Sb2Se2S (No. 160)
functional: HSE
calculated band gap Eg: 0.69 eV
lab value: Sb2Se2S (alloy, Pnma): band gap 1.25 eV (nanostructure, optical absorption)

CaScIrO6 (No. 163)
functional: HSE
calculated band gap Eg: 0.21 eV

Na2YReN4 (No. 24)
functional: HSE
calculated band gap Eg: 2.54 eV

Ba2YBiO6 (No. 12)
functional: HSE
calculated band gap Eg: 3.74 eV

AgSbTe2 (R-3m)
functional: HSE
calculated band gap Eg: 0.00 eV
lab value: AgSbTe2 (rocksalt, Fm-3m): band gap 0.01 eV

Ba2Cu2SeSF2 (No. 99)
functional: HSE
calculated band gap Eg: 2.65 eV

Cs2CeBi2S6 (No. 12)
functional: HSE
calculated band gap Eg: 1.99 eV

Ca3Ir4Ga7 (C2/m)
functional: r²SCAN
calculated band gap Eg: 0.00 eV

Al2GeSe (No. 122)
functional: HSE
calculated band gap Eg: 1.81 eV

KNa2TiF6 (No. 1)
functional: r²SCAN+U
calculated band gap Eg: 2.10 eV

Zr3CBiN (No. 164)
functional: r²SCAN
calculated band gap Eg: 0.00 eV

CsNaV2Cl8 (No. 148)
functional: HSE
calculated band gap Eg: 3.54 eV